Calculated properties

crystal & symmetry & system & functional & theoretical lowest direct band-gap energy E$_{dir}$ [eV] & expt. \\
\hline
Ag$_{2}$GeSe$_{2}$Te & Cmc2$_{1}$, #36 & - & r2SCAN+SOC & 0.320 & - \\
BiNbO$_{4}$ & P2/c, #13 & in the InNbO$_{4}$ lattice & LDA & 2.034 & unstrained BiNbO4 (P-1): band gap 3.36 eV (powder, diffuse reflectance) \\